compound; symmetry; case; functional; remark; result; experimental value
CrVMoO₆; No. 12; -; r²SCAN; -; "theoretical density 5.31 g cm⁻³; energy relative to competing phases 14 meV per atom; cohesive energy E_c 5.80 eV/atom"; -
NiTeO₄; No. 14; -; r2SCAN+U+rVV10; -; atomic volume 10.9 Å^3/atom; -
MgIn2S4; Imma; -; r²SCAN; -; magnetic moment 0.00 μB per atom; -
Cs4Mg3F10; I4/mmm; -; r²SCAN; -; "theoretical density 4.78 g cm⁻³; energy relative to competing phases 36 meV per atom; cohesive energy E_c 4.39 eV/atom"; -
LuMn3Rh4; Im-3m; -; r²SCAN; -; magnetic moment 1.69 μB per atom; -
PtIrF₈; No. 2; -; r²SCAN; -; "theoretical density 7.10 g cm⁻³; energy relative to competing phases 60 meV per atom; cohesive energy E_c 3.43 eV/atom"; -
MgMnGe; No. 216; -; r²SCAN; -; magnetic moment 0.00 μB per atom; -
Eu₂CuBe₃Ge₄; No. 115; -; GGA-PBE; -; ΔH_f -0.36 eV/atom; -
CeSi; No. 62; -; r²SCAN; the magnetic order is undecided; "max. atomic moment 1.05 μ_B; magnetic polarization J 0.00 T; absolute DOS spin polarization at E_F 0.0 %; energy advantage of parallel spin alignment over the best alternative arrangement -2 meV per magnetic atom"; saturation moment per atom 0.875 μB (orthorhombic FeB-type, single crystal)
Y₃O₃BrCl₂; No. 67; -; DD-RSH-CAM with spin-orbit coupling; -; calculated bandgap difference (lowest direct − fundamental, DD-RSH-CAM) 0.00 eV; -
NaMoClF₃; No. 9; -; r²SCAN; -; magnetic moment 0.00 μB per atom; -
Sc₃Hf₃FeGa₂; No. 189; -; GGA-PBE; -; atomic volume 19.9 Å^3/atom; -
LiMn2FeO4; Pmn21; -; r2SCAN+U; -; "theoretical density 4.04 g cm⁻³; energy relative to competing phases 4 meV per atom"; -
CuHgSCl; P2/m; -; HSE06; -; calculated smallest direct gap 1.64 eV; -
RbLiSb2O6; P63/mcm; -; r2SCAN+rVV10; -; atomic volume 15.7 Å^3/atom; -
HfBBi; P63/mmc; no spin; r2SCAN+rVV10; -; "theoretical density 11.86 g cm⁻³; cohesive energy E_c 5.79 eV/atom; DOS(E_F) 0.303 per eV per atom"; -
Na3ScI2Br4; C2/c; -; r2SCAN+rVV10; -; atomic volume 31.4 Å^3/atom; -
GdBO2F2; Cmcm; -; GGA-PBE; -; atomic volume 13.2 Å^3/atom; -
HfPtGa; No. 190; -; r²SCAN; -; ΔH_f -1.04 eV/atom; -
K₂MnCl₆; No. 225; -; GGA-PBE; -; atomic volume 27.0 Å^3/atom; volume 24.92 Å³/atom (diffraction)
CsNaS₃; No. 36; -; r2SCAN+rVV10; -; ΔH_f -0.83 eV/atom; -
chalcopyrite ZnSnN₂; -; -; r²SCAN; -; atomic volume 13.5 Å^3/atom; -
InTaS2; P63/mmc; -; r2SCAN+rVV10; -; atomic volume 20.6 Å^3/atom; -
La₂Au₂Sn; No. 127; -; GGA-PBE; -; "theoretical density 9.71 g cm⁻³; energy relative to competing phases -5 meV per atom; cohesive energy E_c 4.41 eV/atom; DOS(E_F) 0.57 per eV per atom"; -